Simulation summary

1. MgV3O7 (Pnma): r2SCAN+U bulk modulus 80 GPa
2. Co2ZnSi (Fm-3m): PBEsol+DMFT at 600 K with a fixed double counting, paramagnetic paramagnet's gap by DMFT 0.0 eV, mass enhancement by DMFT 1.50, electronic heat capacity coefficient γ by DMFT, per formula unit 7.0 mJ/(mol K²), largest instantaneous local moment along one axis by DMFT 1.33 μB, lasting local moment by DMFT 0.20 μB
3. LaHfSbO6 (P21/m): r2SCAN+rVV10 formation energy -3.03 eV per atom
4. W2Re10C7(0001) surface (R-3m): r²SCAN surface energy 3.66 J/m²
5. AlV(BO3)2 (R-3), double counting: following, bands: r2scan, kelvin: 600: r2SCAN+DMFT at 600 K, paramagnetic gap of the paramagnet by DMFT 1.7 eV, paramagnet's largest lasting local moment along one axis by DMFT 1.99 μB, largest instantaneous local moment along one axis by DMFT 2.15 μB
6. Sn6Ge (C2/c): r²SCAN formation energy 0.02 eV per atom
7. Y2TaPdS6 (P-1): r2SCAN+rVV10 formation energy -1.57 eV per atom
8. ordered Ge0.25Si0.75O2 (Cc): r²SCAN net magnetic moment 0.00 μB per atom
9. B19 WIr (Pmma): r²SCAN bulk modulus 359 GPa
10. InGaTiO5 (Pnma): r²SCAN formation energy -2.42 eV per atom
11. MoSbO5 (P-1): HSE06+D3 (remark: the magnetic order is undecided) net magnetic moment 0.05 μB per atom
12. CuAl2O4(110) surface (I41/amd): r²SCAN ionization potential 5.56 eV
13. ZrSeS (P3m1): r2SCANh net magnetic moment 0.00 μB per atom
14. SrPb (Cmcm): r²SCAN net magnetic moment 0.00 μB per atom
15. HfF (Pm-3m): r²SCAN calculated band gap 0.00 eV
16. SrIn2GeO6 (Ibca): r²SCAN density 6.02 g/cm³, energy above competing phases 89 meV/atom, cohesive energy 4.87 eV/atom
17. ZrFe3Co8Al4(101) surface (I4/mmm): r²SCAN surface energy 2.58 J/m²
18. GaHfSbO6 (Pnc2): r2SCAN+rVV10 density 7.75 g/cm³, energy above competing phases 43 meV/atom, cohesive energy 5.78 eV/atom
19. Na2Mn(SO4)2 (C2/c): r2SCAN+U calculated band gap 5.00 eV
20. CaIn3Ge4 (P-3m1): r²SCAN density 5.40 g/cm³, energy above competing phases 89 meV/atom, cohesive energy 3.24 eV/atom, states at Fermi level 0.22 per eV per atom
21. Fe4Al (I4/m): r²SCAN largest atomic moment 2.69 μB, magnetisation 1.95 T, size of the spin polarisation at Fermi level 49 %, lead of parallel spins over the best other order 177 meV per magnetic atom
22. Sc2InTe5 (C2/m), no spin: r2SCAN+rVV10 volume 31.0 Å³ per atom
23. Sr2LaO3 (P63/mmc): r²SCAN volume 17.3 Å³ per atom
24. Mg2Os2O7 (I4122): r²SCAN calculated band gap 0.60 eV
25. InTiIrO5 (Pna21): r2SCAN+U formation energy -2.03 eV per atom
26. AlNbO4 (P2/c): r²SCAN volume 10.0 Å³ per atom
27. Ge5Te3 (P-3m1): r2SCAN+rVV10 formation energy -0.04 eV per atom
28. Ni2TeS2 (P-1): r2SCAN+rVV10 formation energy -0.38 eV per atom
29. Ag2SbXeF11 (C2/c): r2SCAN+rVV10 largest atomic moment 0.37 μB, magnetisation 0.00 T, lead of parallel spins over the best other order -14 meV per magnetic atom
30. BiCrBPTe6 (P1): r²SCAN calculated least direct gap 0.95 eV
31. TlLaTe2 (Fm-3m): HSE06 with spin-orbit coupling calculated band gap 0.89 eV
32. YFe5 (I4mm): r²SCAN volume 14.7 Å³ per atom [measured: YFe5 (P6/mmm): volume = 13.90 Å³/atom (diffraction)]